We ran GGA-PBEsol on the Sn_Si defect in D88 Zr5Si3 (sublattice concentration 1/12) and found that its mean density of states in a window of roughly ±0.4 eV centred on EF is 0.535 states/eV per atom.
We ran r²SCAN on the Cu_Rh defect in SrMgRh4 (F-43m) (x_Cu = 6.25%) and found that its mean density of states in a window of roughly ±0.4 eV centred on EF is 0.900 states/eV per atom.
When Cr23C6 (Fm-3m) is calculated with optB88-vdW, the mean density of states in a window of roughly ±0.4 eV centred on EF is 0.841 states/eV per atom.
When Nb3Cd2 (Fmmm) is calculated with r²SCAN, the mean density of states in a window of roughly ±0.4 eV centred on EF is 0.594 states/eV per atom.
We ran DFT-LDA on Si7C4Ge3 (P1) and found that its mean density of states in a window of roughly ±0.4 eV centred on EF is 0.106 states/eV per atom.
We ran r²SCAN on the Pd_Cu defect (site 3 of 3) in Sr2Cu4Ga3Sn (P-4m2) (x_Pd = 25%) and found that its mean density of states in a window of roughly ±0.4 eV centred on EF is 0.439 states/eV per atom.
When the Ga_Ge defect in BaAg2Ge2 (I4/mmm) (x_Ga = 25%) is calculated with optB88-vdW, the mean density of states in a window of roughly ±0.4 eV centred on EF is 0.400 states/eV per atom.
We ran optB88-vdW on Ta7NbN8 (P-6m2) and found that its mean density of states in a window of roughly ±0.4 eV centred on EF is 0.175 states/eV per atom.
We ran vdW-DF-cx on alpha-molybdenum diboride and found that its mean density of states in a window of roughly ±0.4 eV centred on EF is 0.502 states/eV per atom.
We ran MS1 on Pt10ZnHgAl4 (Immm) and found that its mean density of states in a window of roughly ±0.4 eV centred on EF is 0.206 states/eV per atom.
We ran HSE on the Ga_Au defect (site 1 of 4) in Mg2Au9Zn (P4/mmm) (sublattice concentration 1/18) (remark: doubtful) and found that its mean density of states in a window of roughly ±0.4 eV centred on EF is 0.260 states/eV per atom.
We ran r2SCAN+SOC on a neutral Ti vacancy in TiMoPd6 (Pmm2) (32-atom cell) and found that its mean density of states in a window of roughly ±0.4 eV centred on EF is 0.679 states/eV per atom.
When a neutral Ba vacancy in Ba2Mg17 (R-3m) (38-atom cell) is calculated with HSE, the mean density of states in a window of roughly ±0.4 eV centred on EF is 0.445 states/eV per atom.
We ran SOGGA on a neutral Zn vacancy in LaZnSi (I-4m2) (30-atom cell) and found that its mean density of states in a window of roughly ±0.4 eV centred on EF is 0.591 states/eV per atom.
We ran AM05 on the Bi_Se defect (site 2 of 8) in V9Se8 (P1) (sublattice concentration 1/16) and found that its mean density of states in a window of roughly ±0.4 eV centred on EF is 0.707 states/eV per atom.
We ran HSE12 on Ta6Mo5Co (Immm) and found that its mean density of states in a window of roughly ±0.4 eV centred on EF is 0.441 states/eV per atom.
We ran HSE on AuPb3 (I-42m) and found that its mean density of states in a window of roughly ±0.4 eV centred on EF is 0.417 states/eV per atom.
We ran rev-vdW-DF2 on Nb2W2S3Se5 (Pm) and found that its mean density of states in a window of roughly ±0.4 eV centred on EF is 0.428 states/eV per atom.
We ran DFT-LDA on the Hf_Zr⁰ defect in HfZrSe2Te2 (P-3m1) (supercell of 48 atoms) and found that its mean density of states in a window of roughly ±0.4 eV centred on EF is 0.238 states/eV per atom.
We ran N12 on Hg substituting for Zn in CaZnF5 (C2/c) (1 in 4) and found that its mean density of states in a window of roughly ±0.4 eV centred on EF is 0.727 states/eV per atom.
We ran WC on the Pt_Rh defect (11-fold site) in SrRh6Sb3As (P-6m2) (sublattice concentration 1/18) and found that its mean density of states in a window of roughly ±0.4 eV centred on EF is 0.482 states/eV per atom.
We ran mTASK on the Ag_i⁰ defect in Ca2Pd3AgAs4 (P-4m2) (supercell of 40 atoms) and found that its mean density of states in a window of roughly ±0.4 eV centred on EF is 0.304 states/eV per atom.
When the Ag_Nb defect (5-fold site) in BaNb4O6 (P4/mmm) (sublattice concentration 1/16) is calculated with HSE, the mean density of states in a window of roughly ±0.4 eV centred on EF is 0.147 states/eV per atom.
We ran r2SCAN+rVV10 on the V_Ga⁰ defect (site 1 of 3) in Sr2Zn3Ga4Si (P-4m2) (supercell of 30 atoms) and found that its mean density of states in a window of roughly ±0.4 eV centred on EF is 0.305 states/eV per atom.
We ran DFT-LDA on the Ag_Zn defect in Ba3Au2Zn2P4 (P-3m1) (sublattice concentration 1/8) and found that its mean density of states in a window of roughly ±0.4 eV centred on EF is 0.127 states/eV per atom.
We ran r²SCAN on a neutral Ge-on-Ir antisite in Sc3Ir3BGe2 (P31m) (27-atom cell) and found that its mean density of states in a window of roughly ±0.4 eV centred on EF is 0.305 states/eV per atom.
When W3Mo5 (Im-3m) is calculated with HSE, the mean density of states in a window of roughly ±0.4 eV centred on EF is 0.392 states/eV per atom.
When the V_Nb⁰ defect in TiNb2Sb (P42/mmc) (supercell of 32 atoms) is calculated with r2SCAN+SOC, the mean density of states in a window of roughly ±0.4 eV centred on EF is 0.961 states/eV per atom.
When Ti2InN MAX phase is calculated with GGA-PBEsol, the mean density of states in a window of roughly ±0.4 eV centred on EF is 0.530 states/eV per atom.
When Ti6VMoC6N2 (Pm) is calculated with r²SCAN, the mean density of states in a window of roughly ±0.4 eV centred on EF is 0.340 states/eV per atom and the mixing enthalpy with respect to R3m Ti3MoC3N and R3m Ti3VC3N is -0.450 meV/atom.
When the P_Te defect in Pd6SnTe2 (P-62m) (sublattice concentration 1/6) is calculated with r2SCAN-L, the mean density of states in a window of roughly ±0.4 eV centred on EF is 0.440 states/eV per atom.
When Fe2AlB2 MAB phase is calculated with r²SCAN, the mean density of states in a window of roughly ±0.4 eV centred on EF is 0.191 states/eV per atom, the spin polarisation of the electronic states near the Fermi level is 27.17 % and the largest local magnetic moment (spin contribution) is 1.602 μB. Experimentally, it has an ordered moment of 1.19 μB (powder, for Fe, 2 K, saturation magnetization per Fe atom).